Simulation summary

InGa4P2As3 [R3m]; DFT-HSE06; average volume per atom 23.0 Å3/atom
Ca1 Cu1 Pt1 Sr1 [F-43m]; HISS+SOC; average volume per atom 24.1 Å3/atom
ordered Mg0.75Zn0.25O [Cmmm], at 4 GPa; rigid-ion Morse (force field); average volume per atom 9.2 Å3/atom
Au [I4/mmm]; DFT-PBEsol; average volume per atom 17.2 Å3/atom [observed: Au (Fm-3m): volume 16.88 Å³/atom (293 K, diffraction)]
Br2 Pt1 Te1 [P2_1/m]; r2SCAN+rVV10+SOC; average volume per atom 28.6 Å3/atom
As1 Ga1 O3 [R3m]; PET-MAD-S 1.6 (machine-learned potential); average volume per atom 12.5 Å3/atom
Ba4 I1 Sb1 Te2 [I4/mmm]; PET-OMAD-S (machine-learned potential); average volume per atom 42.6 Å3/atom
NbMoSeTe3 [P3m1], -1.5% biaxial strain in the (0001) plane; rVV10; average volume per atom 25.5 Å3/atom
Ba2Zn2AsSbF2 [P4mm]; PET-MAD-S 1.6 (machine-learned potential); average volume per atom 22.8 Å3/atom
scheelite-type PbMoO4; AM05; average volume per atom 14.7 Å3/atom [observed: volume 14.90 Å³/atom (diffraction)]
Ni3 Sr2 [Immm]; DFT-HSE06; average volume per atom 20.6 Å3/atom
Ga2 Pd1 Pt1 Sr1 [I-4m2]; DFT-r2SCAN; average volume per atom 20.0 Å3/atom
ordered Ge0.5Si1.5C3 [Cm], at 10 GPa; HSEsol; average volume per atom 9.2 Å3/atom
Hf1 O6 Ti2 [C2]; DFT-PBEsol; average volume per atom 12.5 Å3/atom
MnP-type PtSi, -1% uniaxial strain along [001]; DFT-HSE06; average volume per atom 14.9 Å3/atom [observed: unstrained PtSi (Pnma): volume 14.79 Å³/atom (diffraction)]
As3 Ga4 N1 [Pmm2]; GFN1-xTB (tight binding); average volume per atom 20.7 Å3/atom